crystal	space group	case	theory	remark	result	measured
calcium bromide (CaBr2)	R-3m, rhombohedral	-	r2SCAN+rVV10	-	computed smallest direct bandgap minus fundamental bandgap of an isolated layer 0.35 eV; monolayer ionization potential 7.98 eV; vacuum level offset ΔE_vac between the two sides of an isolated layer 0.00 eV; computed band gap shift of the free-standing single layer relative to the bulk 0.63 eV; areal magnetization of an isolated monolayer 0 μB per nm²	-
Ta-Co-Sn compound Ta4Co3Sn4	P-43m, cubic	treated as non-magnetic	DFT-r2SCAN	-	bulk modulus K 158 GPa	-
Mn3Ge2Sb	Cmcm, orthorhombic	-	DFT-r2SCAN	-	maximum magnetic moment on an individual atom 3.48 μ_B; saturation magnetic polarisation Js 1.06 T; Fermi-level spin polarization magnitude 12 %; min(E_non-FM) − EFM 113 meV per magnetic atom	-
sodium manganese copper arsenide (NaMn2CuAs2)	I41md, tetragonal	-	DFT-r2SCAN	-	maximum magnetic moment on an individual atom 3.95 μ_B; saturation magnetic polarisation Js 0.00 T; min(E_non-FM) − EFM -425.1 meV per magnetic atom	-
KBaPO4	I-4	-	DFT-PBE	-	computed minimum direct band gap 4.46 eV	-
barium gadolinium zinc sulfide (BaGd2ZnS5)	I4/mcm, tetragonal	-	DFT-PBE	-	cell volume per atom 22.8 A^3/atom	-
Cs2Se	Pnma	-	r2SCAN+rVV10	-	crystallographic density Dx 4.46 g/cm3; ΔE vs. competing phases -177 meV atom⁻¹; energy of cohesion 2.74 eV atom⁻¹	Cs2Se (phase not stated): density 4.39 g/cm³ (pycnometric), cohesive energy 2.85 eV per atom (heats of formation)
CsOH·4H2O	P1, triclinic	-	DFT-PBE	-	formation energy -1.10 eV atom⁻¹	-
LiCd2AlO4	I-4	-	r2SCANh	-	formation energy -2.04 eV atom⁻¹	-
Ba-Ca-Mg compound BaCaMg	I4mm, tetragonal	-	DFT-r2SCAN	-	crystallographic density Dx 2.64 g/cm3; energy of cohesion 1.97 eV atom⁻¹; N(EF) 1.10 per eV per atom	-
KNiO2	I-42d	-	DFT-r2SCAN	-	cell volume per atom 14.7 A^3/atom	-
Hf-Ni-Ir compound HfNiIr2	Fm-3m, cubic	-	DFT-r2SCAN	-	formation energy -0.46 eV atom⁻¹	-
rubidium sodium telluride (RbNaTe)	P4/nmm, tetragonal	-	HSE06 under pressure (with r2SCAN+rVV10's cells and pressures)	-	change in the lowest direct HSE06 energy gap per unit volumetric strain -3.38 eV	-
PtSiS	P21/c, monoclinic	-	r2SCANh	-	computed bandgap energy 1.73 eV	-
potassium copper nickel chloride (K2CuNiCl6)	P21/c, monoclinic	-	HSE06+D3	-	magnetic moment 0.00 μB/atom	-
zirconium iron silicide (ZrFe4Si2)	P42/mnm, tetragonal	treated as non-magnetic	DFT-r2SCAN	-	cell volume per atom 12.3 A^3/atom	-
KGeON	Pca21	-	DFT-HSE06	-	computed bandgap energy 4.47 eV	-
cesium copper oxide (Cs3Cu6O8)	P2/m, monoclinic	-	DFT-r2SCAN	-	cell volume per atom 18.2 A^3/atom	-
LiBF4	I41/a	-	an optimally tuned hybrid	-	computed bandgap energy 15.31 eV	-
lead platinum telluride (PbPt2Te3)	P-3m1, trigonal	-	r2SCAN+rVV10	-	formation energy -0.43 eV atom⁻¹	-
HfCo5	P63mc	-	DFT-r2SCAN	-	magnetic moment 1.27 μB/atom	-
TlHgAu(CN)3	C2/m	-	r2SCAN+rVV10	-	cell volume per atom 18.6 A^3/atom	-
YMnNi	Pnma	-	DFT-r2SCAN	-	maximum magnetic moment on an individual atom 3.70 μ_B; saturation magnetic polarisation Js 0.83 T; Fermi-level spin polarization magnitude 42 %; min(E_non-FM) − EFM 5 meV per magnetic atom	-
iron vanadium molybdenum oxide (FeVMoO7)	R3, rhombohedral	-	PBE+U	-	maximum magnetic moment on an individual atom 3.90 μ_B; saturation magnetic polarisation Js 0.00 T; min(E_non-FM) − EFM -6 meV per magnetic atom	FeVMoO7 (P-1): ordered moment 4 μB (for Fe, at 4 K, by neutron diffraction)
sodium palladium oxide (NaPdO2)	C2/m, monoclinic	-	DFT-r2SCAN	-	crystallographic density Dx 5.85 g/cm3; ΔE vs. competing phases 110 meV atom⁻¹; energy of cohesion 3.71 eV atom⁻¹	-
EuGaSnH	P3m1	-	DFT-r2SCAN	the magnetic order is undecided	magnetic moment 1.75 μB/atom	-
NaFe2F6	Pc	-	r2SCAN+U	-	computed minimum direct band gap 2.89 eV	-
PbSn2ClF5	Cm	-	r2SCAN+rVV10	-	crystallographic density Dx 5.91 g/cm3; ΔE vs. competing phases 17 meV atom⁻¹; energy of cohesion 4.06 eV atom⁻¹	-
rubidium sodium indium bromide (Rb2NaInBr6)	Fm-3m, cubic	-	DFT-r2SCAN	-	electronic dielectric permittivity εel (r2SCAN meta-GGA) 3.04	-
lanthanum rhodium boride (La4Rh7B4)	Cm, monoclinic	-	DFT-PBE	-	magnetic moment 0.00 μB/atom	-
CuAlP2S6	P-31c, trigonal	-	r2SCAN+rVV10	-	magnetic moment 0.00 μB/atom	-
lanthanum oxyfluoride (LaOF)	F-43m, cubic	-	DFT-r2SCAN	-	magnetic moment 0.00 μB/atom	-